GaMo4Se8 (R3m): calculated and measured properties

Volume: calculated: PBE 20.95 Å³/atom; r2SCAN 20.72 Å³/atom | experiment: 20.19 Å³/atom (35 K, diffraction); 20.19 Å³/atom (30 K, diffraction); 20.17 Å³/atom (diffraction); 20.19 Å³/atom (45 K, diffraction)